Calculated properties

Compound  Symmetry  Functional  Result  experiment
IrMgLi  Pnma, orthorhombic  DFT-r2SCAN  E_f -0.17 eV atom⁻¹  -
arsenic(III) oxide (As2O3)  Fdd2, orthorhombic  r2SCAN+rVV10, harmonic  lowest optical phonon frequency ω_opt(Γ) in r2SCAN (< 0 if imaginary) 10 cm⁻¹; highest optical phonon frequency at the Gamma point calculated with r2SCAN without LO/TO splitting 831 cm⁻¹; softest cell-doubling zone-boundary phonon in r2SCAN (imaginary frequencies given as negative) 8 cm⁻¹; maximum phonon frequency (r2SCAN) 832 cm⁻¹  As2O3 (P21/c): highest zone-centre phonon = 814 cm⁻¹ (Raman)
Na4VO4  P-1  DFT-r2SCAN  calculated density 2.82 g/cm³; energy relative to competing phases 11 meV per atom; atomisation energy per atom 4.33 eV atom⁻¹  -
NaFeIr2O8  C2/c  r2SCAN+U  E_f -1.12 eV atom⁻¹  -